First-principles data

Q: What does r2SCAN+rVV10 give for monoclinic BeFr$_2$Se$_2$ (C2/m, no. 12)?
A: The cell volume per atom is 39 A^3/atom.

Q: What does r2SCAN give for rhombohedral palladium monoselenide (PdSe) (R3m, no. 160)?
A: The cell volume per atom is 19 A^3/atom.
In the lab, PdSe (P42/mbc) shows a volume of 19.50 Å³/atom (153 K, diffraction).

Q: What does r2SCAN give for monoclinic CeCN$_2$Br (P2$_1$/m, no. 11)?
A: The cell volume per atom is 17 A^3/atom.

Task: estimate the r2SCAN+rVV10 result for trigonal Bi$_2$K$_3$Rb$_3$ (P3m1, no. 156).
Answer: cell volume per atom 48 A^3/atom

Task: estimate the r2SCAN+rVV10 result for orthorhombic ZrAtBr$_2$ (Ama2, no. 40).
Answer: cell volume per atom 34 A^3/atom

Q: What does r2SCAN+U give for orthorhombic CoFr$_3$F$_7$ (Pbam, no. 55)?
A: The cell volume per atom is 21 A^3/atom.

Task: estimate the r2SCAN result for tetragonal AlFePt$_2$ (I4/mmm, no. 139).
Answer: cell volume per atom 14 A^3/atom

Q: What does r2SCAN+rVV10 give for triclinic C$_{13}$H$_{14}$AgBF$_4$N$_2$S$_2$ (P$\bar{1}$, no. 2)?
A: The cell volume per atom is 10 A^3/atom.